{"formula": "zinc-blende HgTe", "experiment": "HgTe (zinc blende, F-43m): highest zone-centre phonon = 116 cm⁻¹ (film, 1.5 K, resonant Raman scattering)", "xc": "DFT-PBE", "remark": "without LO-TO splitting", "highest-frequency Γ mode without LO–TO splitting [cm⁻¹]": 96}